Calculated properties

PBEsol+D3(BJ) gives trigonal Te (No. 154) (uniaxial [1-100] strain of -0.5%) a mean atomic volume of 31 Å^3/atom. In experiments on unstrained Te (P3221), the volume is 33.77 Å³/atom (diffraction).
PBEsol+D3(BJ) gives ZnSnAs2 (No. 160) a heat of formation of -0.1 eV/atom. In the lab, ZnSnAs2 (I-42d) shows a formation enthalpy of -58.6 kJ/mol.